Crystal & Space group & Case & Method & Remark & Result & measured \\
\hline
C$_5$N$_4$ & R3c, no. 161 & +2% biaxial strain parallel to (11$\bar{2}$0) & HSE06+D3 & - & unit cell dimension c 11.81 Å; theoretical density 1.378 g/cc; mean nearest-neighbor separation 1.185 Å; smallest first-neighbour distance of nitrogen 1.148 Å; largest N–ligand distance in the first coordination shell 1.148 Å; lattice strain perpendicular to the (11$\bar{2}$0) planes -0.281 % & unstrained C5N4 (R3c): a = 9.062, c = 11.625 Å \\
BaFe4O7 & P63/m & +0.75% uniaxial strain along [1-100] & hybrid DFT (HSE06) & not the ground state & unit cell dimension c 13.81 Å; theoretical density 4.852 g/cc; mean nearest-neighbor separation 1.980 Å; smallest first-neighbour distance of iron 1.870 Å; largest Fe–ligand distance in the first coordination shell 2.077 Å; mean transverse strain ε$_{trans}$ -0.245 % & unstrained BaFe4O7 (P63/m): a = 5.16, c = 13.811 Å (diffraction) \\
lithium titanium lead oxide (LiTiPb$_2$O$_6$) & R3, no. 146 & +3% uniaxial strain parallel to [1$\bar{1}$00] & DFT (r2SCAN) & - & unit cell dimension c 14.59 Å; theoretical density 7.376 g/cc; mean nearest-neighbor separation 2.029 Å; smallest first-neighbour distance of lead 2.134 Å; largest Pb–ligand distance in the first coordination shell 2.383 Å; mean transverse strain ε$_{trans}$ -0.984 % & - \\
tetragonal zircon bismuth orthovanadate & I4$_1$/amd, no. 141 & -1.6% biaxial strain parallel to (100) & hybrid DFT (HSE06) & - & unit cell dimension c 6.316 Å; theoretical density 6.402 g/cc; mean nearest-neighbor separation 1.806 Å; smallest first-neighbour distance of vanadium 1.698 Å; largest V–ligand distance in the first coordination shell 1.699 Å; lattice strain perpendicular to the (100) planes 1.145 % & unstrained BiVO4 (dreyerite, I41/amd): density 6.25 g/cm³ (X-ray); unstrained BiVO4 (dreyerite, zircon type, I41/amd): a = 7.303, c = 6.458 Å \\
intermetallic Co$_2$AlSn$_2$ & P$\bar{3}$m1, no. 164 & +1% biaxial strain parallel to (10$\bar{1}$0) & DFT (r2SCAN) & - & unit cell dimension c 5.280 Å; theoretical density 7.930 g/cc; mean nearest-neighbor separation 2.532 Å; smallest first-neighbour distance of tin 2.557 Å; largest Sn–ligand distance in the first coordination shell 3.010 Å; lattice strain perpendicular to the (10$\bar{1}$0) planes -0.773 % & - \\
plutonium disilicide & P6/mmm, no. 191 & - & DFT (PBEsol) & not the ground state; doubtful & unit cell dimension c 3.756 Å & a = 3.884, c = 4.082 Å (β, AlB2 type) \\
intermetallic Li$_8$Cu & I4/mmm, no. 139 & +2% biaxial strain parallel to (100) & DFT (r2SCAN) & doubtful & unit cell dimension c 4.214 Å; smallest first-neighbour distance of copper 2.768 Å; largest Cu–ligand distance in the first coordination shell 2.855 Å & - \\
titanium iron boride (TiFe$_2$B$_4$) & Immm, no. 71 & - & DFT (PBEsol) & doubtful & unit cell dimension c 12.53 Å & - \\
CoNi5Cu4 & P4/mmm & -2.4% uniaxial strain along [100] & DFT (PBEsol) & - & unit cell dimension c 17.86 Å; theoretical density 9.490 g/cc; mean nearest-neighbor separation 2.410 Å; smallest first-neighbour distance of nickel 2.410 Å; largest Ni–ligand distance in the first coordination shell 2.514 Å; mean transverse strain ε$_{trans}$ 0.752 % & - \\
ordered Sc$_{0.6}$In$_{0.2}$Al$_{0.2}$N & R3m, no. 160 & +0.75% biaxial strain parallel to (10$\bar{1}$0) & DFT (r2SCAN) & - & unit cell dimension c 38.65 Å; theoretical density 5.144 g/cc; mean nearest-neighbor separation 2.204 Å; smallest first-neighbour distance of indium 2.289 Å; largest In–ligand distance in the first coordination shell 2.308 Å; lattice strain perpendicular to the (10$\bar{1}$0) planes -0.437 % & - \\
K2NiF4-type Sr$_2$VO$_4$ & - & -0.5% biaxial strain parallel to (100) & DFT (r2SCAN) & - & unit cell dimension c 12.67 Å; theoretical density 5.277 g/cc; mean nearest-neighbor separation 2.092 Å; smallest first-neighbour distance of strontium 2.479 Å; largest Sr–ligand distance in the first coordination shell 2.688 Å; lattice strain perpendicular to the (100) planes 0.352 % & unstrained Sr2VO4 (K2NiF4 type, I4/mmm): a = 3.834, c = 12.587 Å (200 K, neutron powder diffraction) \\
barium yttrium oxide (Ba$_3$Y$_4$O$_9$) & R3, no. 146 & +1% biaxial strain parallel to (10$\bar{1}$0) & DFT (PBEsol) & - & unit cell dimension c 25.53 Å; theoretical density 5.605 g/cc; mean nearest-neighbor separation 2.301 Å; smallest first-neighbour distance of oxygen 2.193 Å; largest O–ligand distance in the first coordination shell 2.447 Å; lattice strain perpendicular to the (10$\bar{1}$0) planes -0.765 % & unstrained Ba3Y4O9 (R3): a = 6.11, c = 25.187 Å (293 K, X-ray and neutron powder diffraction) \\
Si$_7$Ge$_2$Sn$_5$ & R3m, no. 160 & -0.8% biaxial strain parallel to (10$\bar{1}$0) & DFT (r2SCAN) & - & unit cell dimension c 70.78 Å; theoretical density 4.407 g/cc; mean nearest-neighbor separation 2.467 Å; smallest first-neighbour distance of tin 2.557 Å; largest Sn–ligand distance in the first coordination shell 2.807 Å; lattice strain perpendicular to the (10$\bar{1}$0) planes 0.488 % & - \\
caesium hexafluorotantalate & R$\bar{3}$, no. 148 & - & DFT (PBEsol) & doubtful & unit cell dimension c 17.21 Å & - \\
tetragonal ZnV$_2$O$_4$ & - & +1% biaxial strain parallel to (100) & DFT (PBEsol) & - & unit cell dimension c 8.478 Å; theoretical density 5.294 g/cc; mean nearest-neighbor separation 1.961 Å; smallest first-neighbour distance of vanadium 1.996 Å; largest V–ligand distance in the first coordination shell 2.029 Å; lattice strain perpendicular to the (100) planes -0.938 % & unstrained ZnV2O4 (I41/amd): a = 5.953, c = 8.374 Å (1.8 K, neutron powder diffraction); unstrained ZnV2O4 (spinel, Fd-3m): density 5.16 g/cm³ (X-ray density) \\
intermetallic Ni$_2$Al$_3$ & I4/mmm, no. 139 & -2.4% uniaxial strain parallel to [100] & DFT (r2SCAN) & - & unit cell dimension c 14.25 Å; theoretical density 5.312 g/cc; mean nearest-neighbor separation 2.453 Å; smallest first-neighbour distance of aluminum 2.431 Å; largest Al–ligand distance in the first coordination shell 3.006 Å; mean transverse strain ε$_{trans}$ 1.072 % & unstrained Ni2Al3 (P-3m1): density 4.787 g/cm³ (X-ray) \\
InAlS3 & P63/mmc & -1% biaxial strain in the (10-10) plane & DFT (PBEsol) & - & unit cell dimension c 15.06 Å; theoretical density 3.907 g/cc; mean nearest-neighbor separation 2.403 Å; smallest first-neighbour distance of sulfur 2.271 Å; largest S–ligand distance in the first coordination shell 2.656 Å; lattice strain perpendicular to the (10$\bar{1}$0) planes 1.099 % & - \\
intermetallic MoRu$_6$Co$_3$ & P3m1, no. 156 & +2% biaxial strain parallel to (10$\bar{1}$0) & DFT (r2SCAN) & - & unit cell dimension c 21.34 Å; theoretical density 10.90 g/cc; mean nearest-neighbor separation 2.590 Å; smallest first-neighbour distance of ruthenium 2.592 Å; largest Ru–ligand distance in the first coordination shell 2.739 Å; lattice strain perpendicular to the (10$\bar{1}$0) planes -1.483 % & - \\
ordered Hf$_{0.2}$Zr$_{0.8}$Zn & P4/mmm, no. 123 & -1.6% uniaxial strain parallel to [100] & DFT (r2SCAN) & - & unit cell dimension c 16.69 Å; theoretical density 7.964 g/cc; mean nearest-neighbor separation 2.861 Å; smallest first-neighbour distance of zinc 2.833 Å; largest Zn–ligand distance in the first coordination shell 3.382 Å; mean transverse strain ε$_{trans}$ 0.637 % & - \\
lithium strontium bismuth antimonide (Li$_4$Sr$_4$Bi$_3$Sb) & I4mm, no. 107 & -0.75% uniaxial strain parallel to [100] & hybrid DFT (HSE06) & - & unit cell dimension c 15.06 Å; theoretical density 5.423 g/cc; mean nearest-neighbor separation 3.069 Å; smallest first-neighbour distance of antimony 2.890 Å; largest Sb–ligand distance in the first coordination shell 2.890 Å; mean transverse strain ε$_{trans}$ 0.195 % & - \\
indium gallium aluminum phosphide (In$_2$Ga$_3$Al$_2$P$_7$) & R3m, no. 160 & +0.75% uniaxial strain parallel to [1$\bar{1}$00] & DFT (r2SCAN) & - & unit cell dimension c 67.82 Å; theoretical density 3.843 g/cc; mean nearest-neighbor separation 2.384 Å; smallest first-neighbour distance of gallium 2.350 Å; largest Ga–ligand distance in the first coordination shell 2.412 Å; mean transverse strain ε$_{trans}$ -0.179 % & - \\
ordered W$_{0.75}$Mo$_{0.25}$O$_3$ & I4mm, no. 107 & +1.2% uniaxial strain parallel to [100] & DFT (r2SCAN) & - & unit cell dimension c 7.916 Å; theoretical density 6.163 g/cc; mean nearest-neighbor separation 1.826 Å; smallest first-neighbour distance of molybdenum 1.725 Å; largest Mo–ligand distance in the first coordination shell 1.916 Å; mean transverse strain ε$_{trans}$ -0.252 % & - \\
zinc selenate & I4$_1$/a, no. 88 & -0.75% uniaxial strain parallel to [100] & r²SCAN+D3(BJ) & doubtful: two programs disagree under rev-vdW-DF2 & unit cell dimension c 13.76 Å & - \\
Ti2Ta5 & R-3m & +2% uniaxial strain along [11-20] & DFT (r2SCAN) & - & unit cell dimension c 19.86 Å; theoretical density 13.27 g/cc; mean nearest-neighbor separation 2.807 Å; smallest first-neighbour distance of titanium 2.785 Å; largest Ti–ligand distance in the first coordination shell 2.902 Å; mean transverse strain ε$_{trans}$ -0.744 % & - \\